First-principles data

Crystal & Space group & Case & Theory & Result & measured \\
\hline
In$_2$Al$_2$P$_3$Sb & R3m & biaxially strained by +2% in the (11$\bar{2}$0) plane & HISS & theoretical lowest direct band-gap energy E$_{dir}$ 1.246 eV; strain energy 9.453 meV/atom; mean in-plane stress σ$_∥$ (positive = tensile) 2.999 GPa & - \\
β-cristobalite SiO$_2$ & I$\bar{4}$2d & +1.2% [110]/[001] shear strain & HSE06 hybrid DFT & theoretical lowest direct band-gap energy E$_{dir}$ 7.705 eV & unstrained SiO2 (P42/mnm): optical gap = 8.75 eV (single crystal, 290 K, optical absorption threshold) \\
ordered Cd$_{0.5}$Zn$_{0.5}$S & R3m & - & WC & theoretical lowest direct band-gap energy E$_{dir}$ 1.176 eV & - \\
akimotoite (MgSiO$_3$) & R$\bar{3}$ & +0.75% uniaxial strain parallel to [1$\bar{1}$00] & BLYP & theoretical lowest direct band-gap energy E$_{dir}$ 6.480 eV & unstrained MgSiO3 (enstatite, Pbca): band gap = 8.8 eV (300 K, normal-incidence specular reflectance) \\